Computed values

r2SCAN meta-GGA run on orthorhombic Sn2InPtBa in Imm2, #44, +1.6% biaxial strain in the (001) plane, other dimensions held finished: min. optical phonon freq. at Γ (imag. as negative) = 47.07 1/cm
GGA-PBEsol run on triclinic Pt2IBr3 in P1, #1, -3% biaxial strain in the (001) plane (remark: doubtful) finished: ε_∞ (isotropic average) = 8.821, directionally averaged long-wavelength refractive index = 2.970
GGA-PBEsol run on trigonal Cd2NaCsAs2 in P-3m1, #164 finished: volume per atom = 27.2 A^3/atom
AM05 run on trigonal CdMgSSe in P3m1, #156, at 1.5 GPa finished: volume per atom = 25.3 A^3/atom
DFT-LDA run on tetragonal Pd3Co in P4/mmm, #123, -1% biaxial strain in the (001) plane (remark: doubtful) finished: Fermi-surface average of v_F = 3.617 10⁵ m/s
GGA-PBEsol run on Ga3AlN3P in R3m finished: ΔH_f = -0.49 eV atom⁻¹
MACE-MPA-0 (machine-learned potential) run on SrAu2SiSSe3 in P1 finished: ΔH_f = -0.73 eV atom⁻¹
TM run on hexagonal TaGe in P-6m2, #187 finished: near-Fermi-level density of states (DOS, window half-width ≈ 0.2 eV) = 0.419 states/eV per atom, Fermi-surface average of v_F = 6.529 10⁵ m/s
HSE06 hybrid DFT run on monoclinic RuGe2 in C2/m, #12, +1% uniaxial strain along [100], other dimensions held finished: strain energy per atom = 1.771 meV/atom, uniaxial stress (tension positive) = 3.652 GPa
GFN1-xTB (tight binding) run on rhombohedral Ga3InP3As in R3m, #160, -0.5% biaxial strain in the (0001) plane finished: volume per atom = 23.2 A^3/atom
RS-DDH run on trigonal SrLaKF6 in P3, #143 finished: computed energy band gap = 11.83 eV
r2SCAN+rVV10 run on triclinic PbZn2SiSbP3 in P1, #1 finished: volume per atom = 23.0 A^3/atom
PET-OMat-S (machine-learned potential) run on NiPd5 in Cmmm (remark: without LO-TO splitting) finished: highest optical phonon frequency at Γ = 215 1/cm
PET-OMAD-S (machine-learned potential) run on orthorhombic PtPdSr2Ge6 in Amm2, #38 (remark: without LO-TO splitting) finished: highest optical phonon frequency at Γ = 236 1/cm
r2SCAN+rVV10 run on orthorhombic Pd2NiO4 in Cmmm, #65 (remark: doubtful: the cell and its end members may not have kept one structure) finished: mixing enthalpy with respect to Cmmm Ni3O4 and Cmmm Pd3O4 = -41.57 meV/atom
DD-r2SCANH run on A-type Y2O3 in P-3m1, +2.4% biaxial strain in the (0001) plane finished: computed energy band gap = 6.59 eV; vs experimental value: unstrained Y2O3 (Ia-3): band gap = 5.6 eV (approximate)
GGA-PBEsol run on alpha-IrV, +2.4% uniaxial strain along [010] finished: volume per atom = 13.5 A^3/atom; vs experimental value: unstrained IrV (Cmmm): volume = 13.67 Å³/atom (diffraction)
GGA-PBEsol run on trigonal GaSiCN in P3m1, #156 finished: shear modulus (VRH average) = 143.0 GPa, VRH Young's modulus = 348.3 GPa, elastic stiffness coefficient c11 = 417.9 GPa, elastic stiffness coefficient c12 = 115.2 GPa, elastic stiffness coefficient c13 = 74.71 GPa
SevenNet-0 (machine-learned potential) run on ZrRuNiSi2 in I-4m2 finished: min. optical phonon freq. at Γ (imag. as negative) = 114.5 1/cm
GGA-PBEsol run on Al5As4Sb in I-4 finished: static dielectric constant ε_0 = 12.1
PBEsol on HSE06 bands+SOC run on tetragonal Ga3P2As in I-4m2, #119, -2% biaxial strain in the (001) plane finished: directionally averaged electron mobility at 300 K = 379.9 cm² V⁻¹ s⁻¹, average electron mobility in the strained plane at 300 K = 318.9 cm² V⁻¹ s⁻¹, mobility of electrons along the normal to the strained plane at T = 300 K = 501.9 cm² V⁻¹ s⁻¹, directionally averaged hole mobility at 300 K = 607.0 cm² V⁻¹ s⁻¹, mean μ_p within the strained plane at T = 300 K = 670.5 cm² V⁻¹ s⁻¹, hole mobility perpendicular to the strained plane at 300 K = 479.9 cm² V⁻¹ s⁻¹
HSE06 hybrid DFT run on monoclinic Al4AgZnAu4Sr2 in C2/m, #12, at 2 GPa finished: near-Fermi-level density of states (DOS, window half-width ≈ 0.4 eV) = 0.278 states/eV per atom
HSE06 hybrid DFT run on orthorhombic Cu2CdO3 in Pmmn, #59 finished: volume per atom = 12.0 A^3/atom
r2SCAN+rVV10 run on MoOBr2I2 in C2/m finished: near-Fermi-level density of states (DOS, window half-width ≈ 0.2 eV) = 0.272 states/eV per atom